Simulation summary

Crystal, Symmetry, System, Functional, Remark, Calculated electronic band gap [eV], measured
HgZnF₄, #65, "(1 0 0)-oriented surface, 3.5 Å film", PBEsol+D3(BJ), -, 0.93, -
GeNiSi, #216, -, AM05, -, 0.00, -
beta-molybdenum trioxide, -, -, B3LYP, -, 3.22, MoO3 (Pnma): band gap 2.9 eV (direct)
Li₃PSe₂S₂, #42, -, PBE, -, 2.23, -
In₂GaS₃, -, two-dimensional (2D) nanosheet, PBE0@PBE, -, 3.20, -
TiTaC, -, "film with its surfaces parallel to the (11-20) planes, about 9 Å thick, with V for the outermost Ta", PBEsol, -, 0.00, -
MoSeTe, -, two-dimensional (2D) nanosheet, HSE06, -, 1.95, -
MgZn₂O₃, #44, "(0 1 0)-oriented surface, 14.7 Å film", HSE06, -, 3.19, "MgZn2O3 (alloy, P63mc): band gap 3.99 eV (film, optical transmission)"
Al₂SeS, #160, "two-dimensional (2D) nanosheet, 2 layers", HSE03, -, 2.28, -
GeSiN₂O, #4, "(0 0 1)-oriented surface, 9.6 Å film", PBEsol, -, 2.68, -
rhombohedral lanthanum aluminate, -, "(11-20)-oriented surface, 10.7 Å film", PBEsol, -, 3.74, "bulk LaAlO3 (perovskite, R-3c): band gap 5.6 eV"
CsRbSBr₃I₃, #160, -, HSE06, -, 1.59, -
Ga₃P₂N, #36, -, PBE0, -, 3.13, -
Sn₃GeSi₂N₈, #6, -, GLLB-SC, -, 2.55, -
Co₂PdNi, #47, "(1 1 0)-oriented surface, 8.3 Å film", r2SCAN, -, 0.00, -
InSbSTe2, R3m, "sheet, 2 layers", HSE06@PBE, -, 0.84, -
L11 PtPd, -, -, LDA, -, 0.00, -
SnSi₃, #31, -, PBEsol, doubtful: the gap is so narrow that the bands may be crossed or inverted, 0.12, -
Bi₂O₂Se (bismuth oxyselenide), #139, "(1 0 1)-oriented surface, 3.7 Å film", LDA, -, 1.65, -
rhombohedral Bi2Se3, R-3m, "sheet, 2 layers", HSE06@PBE, -, 0.84, "Bi2Se3 (tetradymite-type, 2 quintuple layers, R-3m): optical gap 0.8 eV (few layers, film, 2 layers, optical absorption)"
In₂TeSe, #123, "(1 1 0)-oriented surface, 15.3 Å film", PBE, -, 0.00, -
1T-SnSe2, P-3m1, "sheet, 2 layers", HSE03, -, 1.11, "bulk SnSe2 (1T layered hexagonal (trigonal), P-3m1): band gap 1.21 eV (77.6 K, scanning tunneling spectroscopy)"
TaNbRu₂, #123, "(1 1 0)-oriented surface, 8.6 Å film", LDA, -, 0.00, -
RuAl₂N₃, #59, "(0 1 0)-oriented surface, 8.3 Å film", LDA, -, 0.00, -